NiAs-type PtSb [#194], (10-10) face, 3.7-Å-thick slab by DFT-PBE → average nearest-neighbor distance ⟨dNN⟩ 2.721 Å, slab thickness between the outermost nuclei 2.020 Å, smallest interatomic separation 2.721 Å
Ni3Sn2 [#62] by PET-OMat-S (machine-learned potential) → formation energy per atom -0.26 eV/atom [expt.: Ni3Sn2 (NiAs type, P63/mmc): formation enthalpy -157 kJ/mol, or -0.325 eV/atom (298 K)]
Ge2MoSi4W2 [#44], (0 1 0) face, 14.7-Å-thick slab by PET-OMAD-S (machine-learned potential) → surface energy 2.37 J/m^2
beta-molybdenum disilicide by PBE+rVV10L → calculated energy of the lowest unoccupied state relative to the highest occupied state 0.047 eV
L12 Cu3Au [Pm-3m] by DFT-PBEsol → DOS within ~0.2 eV of EF 0.296 states/eV per atom, mean Fermi speed 8.492 10⁵ m/s
Ge2HfO8Zr [#82], Al_Ge (site 2 of 2), 1/4 substitution by DFT-PBEsol → net magnetic moment of the simulation cell (spin only) 0.997 Bohr magnetons, largest local spin magnetic moment μ_spin 0.107 Bohr magnetons
MoVS2Se2 [P-6m2], I substituting for S, 1 in 8 by PET-OMat-S (machine-learned potential) (remark: doubtful: it includes the strain energy of another functional's geometry) → substitution energy E_sub 0.35 eV
Ge2NiTi, (110) thin film, thickness t ≈ 10 Å (ordered-cell indices), Pt substitution at the outermost Ni sites by r2SCAN+SOC → DOS within ~0.2 eV of EF 0.595 states/eV per atom
wurtzite lithium chloride, (11-20) face, 9.8-Å-thick slab by HSE06+D3(BJ) → calculated smallest direct gap 7.152 eV [expt.: bulk LiCl (NaCl structure, Fm-3m): band gap 9.4 eV]
1T-chromium ditelluride [#164] by DFT (LDA) → magnetic moment per atom 0.80 μB/atom [expt.: saturation moment per atom 0.5667 μB]
diamond cubic Si [Fd-3m] by DFT-PBEsol → a-axis length 5.440 Å, density 2.317 g/cm^3, average nearest-neighbor distance ⟨dNN⟩ 2.356 Å, minimum interatomic distance excluding H atoms 2.356 Å [expt.: a = 5.431 Å (face-centred cubic), density 2.3 g/cm³ (bulk)]
Ni3Sb2Sn2 [#12], (0 0 1) face, 10.2-Å-thick slab by DFT (r2SCAN) (remark: doubtful: it includes the strain energy of another functional's geometry) → surface energy 0.71 J/m^2
Pd4S3Se5 [#146] by optB86b-vdW (remark: doubtful: it includes the strain energy of another functional's geometry) → energy of mixing ΔE_mix (reference states: PdSe2 and PdS2, both in space group Pa-3) 18.49 meV/atom
AlAsNi2 [#31], (1 0 0) face, 10.6-Å-thick slab by MACE-MPA-0 (machine-learned potential) → surface energy 1.34 J/m^2
Cs2PtF6 (cesium hexafluoroplatinate(IV)) [#225], neutral V_F, 36-atom simulation cell by DFT-PBEsol → net magnetic moment of the simulation cell (spin only) 1 Bohr magnetons, largest local spin magnetic moment μ_spin 0.563 Bohr magnetons
α-lithium aluminate, (11-20) face, 5.7-Å-thick slab by DFT-PBE → calculated band gap 3.51 eV
NbS2Te2W [#156], I_Te (next to 3 W), 1/8 substitution by PBE+D3(BJ) (remark: doubtful) → average of the 3 shortest interatomic distances from the doping site 2.754 Å
CNNbTi [#160], (11-20) face, 7.7-Å-thick slab by DFT-PBE → average nearest-neighbor distance ⟨dNN⟩ 2.075 Å, slab thickness between the outermost nuclei 6.227 Å, smallest interatomic separation 1.985 Å
AgAu [#166], neutral N_i, in the silver-rich limit, using a cell of 32 atoms by MACE-MPA-0 (machine-learned potential) → E_f 3.44 eV
CdMgO2 [#123] by DFT-PBE → energy of mixing ΔE_mix (reference states: MgO and CdO, both in space group Fm-3m) 136.7 meV/atom
As2Ni2Sr [#139] by SevenNet-0 (machine-learned potential) → V/N 18.0 Å3/atom
Al4AsP2Sb [#160], (11-20) face, 4.0-Å-thick slab by r2SCAN+rVV10 → conduction band minimum below the vacuum level 3.65 eV
CNbTa [#8], P_C (site 2 of 2), 16.7% P-doped by DFT (r2SCAN) → a-axis length 5.497 Å, unit-cell parameter b 9.523 Å, cell length c 5.015 Å, average of the 6 shortest interatomic distances from the doping site 2.374 Å, lattice volume change on a per-atom basis 4.680 %
manganese titanate-I, vanadium-for-Ti substitution, 1/8 substitution by DFT-PBEsol → net magnetic moment of the simulation cell (spin only) 1 Bohr magnetons, largest local spin magnetic moment μ_spin 3.812 Bohr magnetons
Hg2SeTe [#160], (11-20) face, 9.0-Å-thick slab by PBE+D3 → calculated smallest direct gap 0.936 eV
Cu2Sb-type manganese aluminum germanide [#129], (1 0 0) face, 5.8-Å-thick slab by SevenNet-0 (machine-learned potential) → surface energy 1.02 J/m^2
orthorhombic silver sulfate [#70], (0 1 0) face, 5.7-Å-thick slab by DFT (r2SCAN) → surface energy 0.36 J/m^2
Pb3Ru4Si [#146], neutral V_Si, 32-atom simulation cell by DFT (r2SCAN) (remark: doubtful: the moment doesn't fit the electron count, so bands are partly filled on this k-mesh) → net magnetic moment of the simulation cell (spin only) 1.483 Bohr magnetons, largest local spin magnetic moment μ_spin 0.279 Bohr magnetons
GeIrNiSi [#25] by PW91 → DOS within ~0.4 eV of EF 0.318 states/eV per atom
AlCoW [#151], (0001) face, 6.4-Å-thick slab by DFT-PBE → electron work function 4.56 eV
LaTaO4 (lanthanum tantalate) [#15], neutral V_La, 24-atom supercell, elemental reference states by DFT-PBEsol → E_f 14.35 eV
AsIn2N [#156], (11-20) face, 7.7-Å-thick slab by DFT-PBEsol → IP 4.95 eV